First-principles data

| Formula | Symmetry | Case | Theory | Calculated minimum direct energy gap [eV] | measured |
|---|---|---|---|---|---|
| O3 W1 | Pm-3m, no. 221 | (001) plane strained biaxially by -1.5% | HSE06@PBE | 3.243 | unstrained O3 W1 (P21/c): smallest direct gap = 3.5 eV (direct optical gap, photoelectrochemical) |
| C2 Cd1 Mg1 S6 | R-3, no. 148 | (0001) plane strained biaxially by -0.5% | HSE06@PBE | 2.221 | - |
| InGaAlAs3 | Imm2 | on the lattice of InGaAlP3 | PW91 | 1.156 | - |
| Bi1 Sb1 Se2 Te1 | R3m, no. 160 | (0001) plane strained biaxially by -1.5% | DFT-LDA | 0.230 | unstrained Bi1 Sb1 Se2 Te1 (alloy, R-3m): band gap = 0.16 eV (300 K, onset of infrared transmittance) |